GGA-PBEsol predicts that BGaP2 [P3m1] has a ΔH_f of -0.1 eV/atom. GGA-PBEsol predicts that Au2BaS4Sn [I222] has a ΔH_f of -0.8 eV/atom. RPA@r2SCAN predicts that AsHKNa [P3m1] has a ΔH_f of -0.4 eV/atom. r2SCAN meta-GGA predicts that SrPbHgO2ICl [Cm] has a ΔH_f of -1.6 eV/atom. GGA-PBEsol predicts that CaIrZr [P4/nmm] has a ΔH_f of -0.5 eV/atom. GGA-PBEsol gives BaHf2LaO5 [P4/mmm] a ΔH_f of -3.1 eV/atom. HSE06 hybrid DFT gives Hf3In3Al2 [P-62m] a ΔH_f of -0.3 eV/atom. RPA@r2SCAN gives O4TaY [I-4m2] a ΔH_f of -3.4 eV/atom. Experimentally, O4TaY (M' monoclinic, P2/c) has a formation enthalpy of -3.571 eV/atom (powder, 298 K, oxide melt solution calorimetry with literature oxide enthalpies). HSE06 hybrid DFT gives HN2Sr2 [C2/c] a ΔH_f of -0.5 eV/atom. r2SCAN meta-GGA predicts that GaPdV2 [P4/mmm] has a ΔH_f of -0.3 eV/atom. r2SCAN+rVV10 gives Mg3Rh4Ti [P4/mmm] a ΔH_f of -0.7 eV/atom. r2SCAN meta-GGA gives Bi2Co2TiV [P-4m2] (remark: doubtful) a ΔH_f of 0.0 eV/atom.